Simulation summary

Task: estimate the WC result for a neutral hydrogen interstitial defect in ordered Sn0.75Ge0.25O2 in No. 65 (24 atoms/cell).
Answer: calculated widest DOS gap near the Fermi level EF 0.679 eV and calculated ε(lowest unoccupied) − ε(highest occupied) 0.000 eV

Task: estimate the HSE06 hybrid DFT result for a free-standing 2D crystal of NiPS3 (remark: not the ground state).
Answer: highest spin magnetic moment among all atomic sites 1.555 μB

In experiments on ZnTe0.5Se0.5 (alloy, F-43m), the band gap is 2.3 eV.
Q: What does r2SCAN meta-GGA give for ordered ZnTe0.5Se0.5 in No. 115?
A: The calculated electronic band gap is 1.47 eV.

Q: What does GGA-PBE give for FeCo in No. 12?
A: The minimum atomic pair distance r_min is 2.446 angstrom.

In experiments on SiO2 (amorphous, fused silica), the band gap is 9.0 eV (298 K).
Q: What does HSE06@PBE give for moganite (SiO2)?
A: The calculated widest DOS gap near the Fermi level EF is 7.648 eV and the calculated ε(lowest unoccupied) − ε(highest occupied) is 7.648 eV.

In experiments on Au (P63/mmc), a = 2.9, c = 4.88 Å (diffraction).
Q: What does GGA-PBEsol give for hcp Au in No. 194?
A: The lattice constant a is 2.867 angstrom and the c-axis lattice parameter is 4.865 angstrom.

Task: estimate the PET-OMat-S (machine-learned potential) result for the (111) surface of NbCd3 in Pm-3m (4.9 Å film).
Answer: E_surf 1.01 J m-2

Task: estimate the GGA-PBEsol result for a (100)-oriented ordered Hf0.5Ti0.5 surface in No. 5 (t_film = 6.6 Å).
Answer: nearest-neighbor distance averaged over all atoms 2.829 angstrom, slab thickness d between the centres of the outermost atoms 5.157 angstrom and minimum atomic pair distance r_min 2.737 angstrom

Task: estimate the HSE06@PBE result for spinel WNa2O4.
Answer: calculated electronic band gap 6.52 eV

Task: estimate the GGA-PBEsol result for a (010)-oriented NbZr2N3 surface in No. 71 (t_film = 4.5 Å) (remark: doubtful).
Answer: N(E) within ~0.2 eV of EF 0.474 states/eV per atom

Task: estimate the PET-OMAD-S (machine-learned potential) result for a neutral indium-on-phosphorus antisite defect (site 2 of 4) in In3P2As in No. 156 (supercell size: 36 atoms, reference: pure elements).
Answer: defect formation enthalpy ΔHf 2.30 eV

Task: estimate the GGA-PBEsol result for AlScLa2O6 in No. 148.
Answer: mean electronic dielectric constant ε∞ 4.974

Q: What does revPBE give for Sn3SiS8 in C2 (remark: doubtful)?
A: The directional harmonic mean hole mass ⟨1/mh*⟩⁻¹ is 2.200 m_0.

Task: estimate the PBE+D3(BJ) result for a free-standing 2D crystal of In2Bi2As3Br3 in No. 8 (2-layer stack).
Answer: cleavage energy Ecl 0.49 J m-2

Experiment gives Ta2FeO6 (P42/mnm) a = 4.75, c = 9.26 Å (tapiolite) and a density of 8.13 g/cm³ (tapiolite, calculated from cell for ideal composition, X-ray density).
Q: What does GGA-PBEsol give for Ta2FeO6 in No. 136?
A: The lattice constant a is 4.779 angstrom, the c-axis lattice parameter is 9.020 angstrom, the crystal density is 8.282 g/cm³, the nearest-neighbor distance averaged over all atoms is 1.992 angstrom and the minimum atomic pair distance r_min is 1.970 angstrom.

Q: What does r2SCAN meta-GGA give for B substituting for C (site 2 of 2) in TiMoCN in P3m1 (1 in 8)?
A: The substitutional energy is 0.84 eV.

Q: What does r2SCAN meta-GGA give for ordered PdGe0.5Si0.5 in No. 11?
A: The N(E) within ~0.2 eV of EF is 0.270 states/eV per atom.

Q: What does r2SCAN meta-GGA give for a neutral scandium-site vacancy (site 1 of 2) in ordered Sc0.8Al0.2N in No. 12 (supercell size: 30 atoms, reference: pure elements)?
A: The defect formation enthalpy ΔHf is 9.88 eV.

Task: estimate the GGA-PBE result for a (110) thin film of InSb (≈12-Å-thick layer).
Answer: E_vac − E_VBM 4.51 eV

Q: What does GGA-PBEsol give for GaInLa2O6 in No. 148?
A: The directional harmonic mean hole mass ⟨1/mh*⟩⁻¹ is 1.477 m_0 and the maximum zone-centre phonon frequency ω_max of the modelled cell is 657.6 cm⁻¹.

Task: estimate the GGA-PBEsol result for PtNiGeSi in No. 31.
Answer: formation energy -0.54 eV per atom

Task: estimate the RPBE result for a palladium atom occupying a cobalt lattice site in NiCoGe2Si2 in No. 160 (substitution level 1/4).
Answer: N(E) within ~0.4 eV of EF 0.338 states/eV per atom

Task: estimate the GGA-PBE result for InB3N4 in P-43m.
Answer: directional harmonic mean hole mass ⟨1/mh*⟩⁻¹ 1.012 m_0

Q: What does PET-OMat-S (machine-learned potential) give for Fe4Sb3AsS4 in No. 1?
A: The bulk modulus is 146 GPa.

Task: estimate the r2SCAN meta-GGA result for YB2C2 in P4/mbm.
Answer: N(E) within ~0.4 eV of EF 0.165 states/eV per atom

In experiments on SnCaO3 (Pnma), the volume is 12.42 Å³/atom (diffraction).
Task: estimate the DFT-LDA result for SnCaO3 in No. 62.
Answer: atomic volume 12.0 Å^3/atom

Q: What does PET-MAD-S 1.6 (machine-learned potential) give for a (11-20)-oriented AlGa2In2As5 surface in No. 160 (t_film = 6.3 Å)?
A: The E_surf is 0.67 J m-2.

Q: What does GGA-PBEsol give for a neutral cadmium-on-zinc antisite defect (site 3 of 4) in Zn2Cd2S3Se in No. 156 (supercell size: 48 atoms, reference: pure elements)?
A: The defect formation enthalpy ΔHf is 0.19 eV.

Task: estimate the GGA-PBEsol result for VNa3O4 in No. 121.
Answer: atomic volume 14.8 Å^3/atom

Q: What does GGA-PBEsol give for a gallium atom occupying a zinc lattice site (site 2 of 5) in ordered ZnS0.2Te0.8 in No. 160 (substitution level 1/20) (remark: doubtful: the moment doesn't fit the electron count, so bands are partly filled on this k-mesh)?
A: The cell spin magnetic moment is 0.557 μB and the highest spin magnetic moment among all atomic sites is 0.142 μB.

Task: estimate the HSE06 hybrid DFT result for a neutral tungsten-on-selenium antisite defect (site 2 of 3) in MoWSSe3 in No. 156 (24 atoms/cell) (remark: doubtful).
Answer: calculated widest DOS gap near the Fermi level EF 0.322 eV

Q: What does r2SCAN meta-GGA give for a (110)-oriented Co4Rh surface in No. 87 (t_film = 7.9 Å)?
A: The magnetic moment per atom is 1.72 μB per atom.